First-principles data

With DFT (PBEsol), we obtain for Ca2 Ge1 N4 Si1 (I-4, tetragonal) a V/N of 12 Å³/atom.

With r2SCAN meta-GGA, we obtain for Cu1 Ga6 Ti3 Zn2 (C2/m, monoclinic) a near-Fermi-level density of states (DOS, window half-width ≈ 0.4 eV) of 0.305 states/eV per atom, a frequency of the highest optical mode at Γ in the computed cell of 295.6 cm^-1 and an alloy formation enthalpy from the P4/mmm parent compounds TiZnGa2 and TiCuGa2 of -10.01 meV per atom.

With WC, we obtain for Mo3 Nb5 (P4/mmm, tetragonal) (at 3 GPa) a near-Fermi-level density of states (DOS, window half-width ≈ 0.2 eV) of 0.747 states/eV per atom.

With HSE06 hybrid DFT, we obtain for Au5 Sc1 (P4/mmm, tetragonal) a near-Fermi-level density of states (DOS, window half-width ≈ 0.2 eV) of 0.331 states/eV per atom.

As measured, unstrained CdSe (P63mc) has a volume of 28.05 Å³/atom (diffraction). Calculations on rock salt CdSe (ε_biax = +1.2% in the (110) plane) with r2SCAN meta-GGA yield a V/N of 23 Å³/atom.

With HSEsol, we obtain for Al4 As1 N3 (Pmm2, orthorhombic) a V/N of 12 Å³/atom.

With HSE06 hybrid DFT, we obtain for Au1 H2 Li1 (R-3m, rhombohedral) (-2% [11-20] uniaxial strain) (remark: without LO-TO splitting) a highest-frequency Γ mode without LO–TO splitting of 2037 cm^-1.

Calculations on Au2 Co1 In1 Pd1 (P3m1, trigonal) with PET-OMat-S (machine-learned potential) (remark: not the ground state; without LO-TO splitting) yield a highest-frequency Γ mode without LO–TO splitting of 200 cm^-1.

With SevenNet-0 (machine-learned potential), we obtain for H4 Mg2 Pd1 (I4/mmm, tetragonal) a V/N of 9 Å³/atom.

With r2SCAN meta-GGA, we obtain for In6PSb5 (P3m1) a formation energy of -0.2 eV per atom.

Calculations on MgHfAu2Si2 (P-6m2) with MACE-MPA-0 (machine-learned potential) yield a compression modulus of 107 GPa.

With HISS, we obtain for Ag5 Cd1 (F-43m, cubic) (remark: without LO-TO splitting) a highest-frequency Γ mode without LO–TO splitting of 249 cm^-1.

Calculations on rutile NbO2 with DFT (PBEsol) yield a near-Fermi-level density of states (DOS, window half-width ≈ 0.2 eV) of 0.497 states/eV per atom.

With DFT-LDA, we obtain for TiAu2Ga (Fm-3m) a wavenumber of the lowest-lying optical phonon at the Brillouin zone centre (negative if imaginary) of 91.18 cm^-1.

Calculations on Nb1 P2 Sc1 V2 (I4mm, tetragonal) with r2SCAN meta-GGA yield a wavenumber of the lowest-lying optical phonon at the Brillouin zone centre (negative if imaginary) of 146.3 cm^-1.

Calculations on As1 Ga2 In2 Sb3 (P4mm, tetragonal) with PET-OMAD-S (machine-learned potential) yield an arithmetic mean of the Voigt and Reuss shear moduli of 15.79 GPa, an isotropic Young's modulus in the Voigt–Reuss–Hill (VRH) scheme of 42.44 GPa, a frequency of the highest optical mode at Γ in the computed cell of 179.3 cm^-1, a VRH Poisson's ratio of 0.344, a polycrystalline P-wave velocity of 3.103 km/s and a S-wave velocity of the polycrystalline material of 1.513 km/s.